According to PBE, Pb<sub>2</sub>SSe(11-20) (R-3m) (8.6 Å thin film) has an average nearest-neighbor distance of 2.786 Å, a film thickness (nucleus to nucleus) of 6.494 Å and a minimum atomic pair distance r<sub>min</sub> of 2.747 Å. At the PBEsol level, Li<sub>2</sub>HOI(0 0 1) (Pnma) (6.5 Å thin film) shows a surface energy σ of 0.20 J/m^2. At the PBEsol level, a (1 0 0) slab of TiNbO<sub>4</sub> (titanium niobium oxide) (I-4m2) (7.8 Å thin film) shows an average nearest-neighbor distance of 1.875 Å, a film thickness (nucleus to nucleus) of 6.181 Å and a minimum atomic pair distance r<sub>min</sub> of 1.779 Å. At the LDA level, Va<sub>Si</sub><sup>×</sup> in GeSiO<sub>4</sub> (P2<sub>1</sub>) (24-atom simulation cell) shows a total magnetization of the cell of 4 Bohr magnetons and a largest on-site spin moment of 0.903 Bohr magnetons. According to r2SCAN, Ge<sub>Ga</sub> (site 7 of 7) in Ga<sub>7</sub>As<sub>3</sub>Sb<sub>4</sub> (Cm) (3.57% Ge-doped) has an a-axis length of 18.26 Å, a b-axis length of 4.219 Å, a unit-cell parameter c of 10.29 Å, an average distance from the impurity site to the 4 nearest atoms of 2.582 Å and a ΔV<sub>atom</sub>/V<sub>atom</sub> of 0.622 %. At the PBE level, SiC<sub>7</sub> (Amm2) shows an a-axis length of 2.671 Å, a b-axis length of 5.404 Å, a unit-cell parameter c of 7.689 Å, a ρ of 3.356 g cm⁻³, an average nearest-neighbor distance of 1.597 Å and a mean nearest-neighbour (NN) distance of silicon for a coordination number of 4 of 1.765 Å. According to r2SCAN, a (1 0 0) slab of YTaO<sub>4</sub> (yttrium tantalum oxide) (P2<sub>1</sub>) (5.1 Å thin film) has a VBM depth below vacuum of 6.98 eV. According to LDA, BaSrTiSnO<sub>6</sub> (Pmmm) has a harmonic mean of the directional hole effective masses of 1.087 m0. At the PBE level, N<sub>O</sub> (site 5 of 6) in La<sub>3</sub>YO<sub>6</sub> (lanthanum yttrium oxide) (Cm) (8.33% N-doped) shows a total magnetization of the cell of 1 Bohr magnetons and a largest on-site spin moment of 0.238 Bohr magnetons. According to PBE, Va<sub>W</sub><sup>×</sup> in a sheet of WSSe (36-atom simulation cell) (remark: doubtful) has a VBM depth below vacuum of 4.94 eV. According to PBEsol, Va<sub>Mo</sub><sup>×</sup> (next to 4 Se and 2 Te) in WMoTeSe<sub>3</sub> (Cm) (24-atom supercell, elemental reference states) (remark: doubtful: it includes the strain energy of another functional's geometry) has an E<sub>f</sub> of 4.21 eV. At the r2SCAN level, O<sub>N</sub> (site 2 of 4) in Hf<sub>3</sub>Nb<sub>5</sub>N<sub>8</sub> (hafnium niobium nitride) (Pmm2) (substitution level 1/16) (remark: doubtful: it includes the strain energy of another functional's geometry) shows a substitution energy E<sub>sub</sub> of -1.30 eV. At the SevenNet-l3i5 (machine-learned potential) level, Pd<sub>Ag</sub><sup>×</sup> in intermetallic Pd<sub>2</sub>AgSn<sub>2</sub> (P3m1) (30-atom supercell, elemental reference states) shows an E<sub>f</sub> of -0.51 eV. According to PET-OMat-S (machine-learned potential), a (1 0 0) slab of TiNiGe<sub>2</sub> (titanium nickel germanide) (Pmn2<sub>1</sub>) (3.9 Å thin film) has a surface energy σ of 1.04 J/m^2. At the PBEsol level, Si<sub>2</sub>CGe(1 0 0) (Pmn2<sub>1</sub>) (5.1 Å thin film) shows a surface energy σ of 1.41 J/m^2. At the LDA level, Al<sub>Si</sub> in ringwoodite (Mg<sub>2</sub>SiO<sub>4</sub>) (substitution level 1/8) shows a total magnetization of the cell of 1 Bohr magnetons and a largest on-site spin moment of 0.084 Bohr magnetons. According to r2SCAN, Cs<sub>2</sub>BrI(1 1 0) (P4/mmm) (6.2 Å thin film) has an E<sub>vac</sub> − E<sub>CBM</sub> of 0.98 eV. According to PET-OMat-S+D3(BJ) (machine-learned potential), Va<sub>O</sub><sup>×</sup> in alpha-quartz GeO<sub>2</sub> (27-site supercell, μ_Ge at the Ge-rich limit) has an E<sub>f</sub> of 0.69 eV. According to PBE, Cs<sub>2</sub>SnI<sub>6</sub> double perovskite(1 1 1) (20.9 Å thin film) has a VBM depth below vacuum of 5.70 eV. In the lab, Cs2SnI6 (Fm-3m) shows an ionisation energy of 5.94 eV (powder, 300 K, UPS). According to PBE+D3(BJ), HfZrS3Se (Cm) has a harmonic mean of the directional hole effective masses of 0.553 m0. At the PBE level, W<sub>Se</sub><sup>×</sup> in WMoSeTe<sub>3</sub> (P3m1) (24-atom supercell, elemental reference states) (remark: doubtful: it includes the strain energy of another functional's geometry) shows an E<sub>f</sub> of 5.22 eV. According to PBE, a (10-10)-cut slab of intermetallic YAuSn (≈8 Å thick, Sn → Ge substitution at the outermost Sn sites) has an average nearest-neighbor distance of 2.788 Å, a height difference Δz between the highest and lowest atoms of 6.692 Å and a distance from a substituted site to the nearest host atom in the film of 2.627 Å. At the r2SCAN level, Ti<sub>W</sub> in W (Im-3m) (substitution level 1/32) shows an electronic DOS in a window of about ±0.4 eV centered on the Fermi energy of 0.388 states/eV per atom. According to PBE, BaCo<sub>2</sub>P<sub>2</sub>O<sub>8</sub> (R-3) has a ρ of 4.558 g cm⁻³, an average nearest-neighbor distance of 1.739 Å, an a-axis length of 4.820 Å, a unit-cell parameter c of 24.18 Å and a mean nearest-neighbour (NN) distance of phosphorus for a coordination number of 4 of 1.559 Å. When BaCo2P2O8 (R-3) is measured, a = 4.855, c = 23.216 Å. According to PET-MAD-S 1.6 (machine-learned potential), InGaAsP(11-20) (P3m1) (8.3 Å thin film) has a surface energy σ of 0.60 J/m^2. At the PBE+D3(BJ) level, Al substituting for Si in CrSiTe3 (R-3) (1 in 6) shows a substitution energy E<sub>sub</sub> of 0.02 eV. At the PBEsol level, Na<sub>8</sub>Ti<sub>3</sub>SnO<sub>12</sub> (sodium titanium tin oxide) (C2) shows a mean nearest-neighbour (NN) distance of titanium for a coordination number of 6 of 1.996 Å and a mean nearest-neighbour (NN) distance of tin for a coordination number of 6 of 2.087 Å. At the LDA level, Ge<sub>P</sub> (next to 3 Ga and 1 In) in InGa<sub>5</sub>P<sub>3</sub>As<sub>3</sub> (Pm) (substitution level 1/6) shows a calculated largest spacing between adjacent energy levels near the Fermi level of 0.333 eV and a calculated occupied-unoccupied gap of 0.000 eV. At the SevenNet-0 (machine-learned potential) level, In<sub>3</sub>AlO<sub>6</sub> (indium aluminum oxide) (R3) shows a bulk modulus of 160 GPa. At the WC level, a (0 1 0) slab of LiAg<sub>2</sub>Br<sub>3</sub> (lithium silver bromide) (Cmmm) (8.4 Å thin film) shows an E<sub>vac</sub> − E<sub>CBM</sub> of 3.90 eV. At the PBEsol level, the (100) surface of CaBGeP (P4/nmm) (10.0 Å film) (remark: doubtful) shows an electronic DOS in a window of about ±0.2 eV centered on the Fermi energy of 0.256 states/eV per atom. According to SevenNet-0+D3(BJ) (machine-learned potential), chalcopyrite MgGeAs<sub>2</sub> has a formation energy per atom of -0.25 eV atom⁻¹.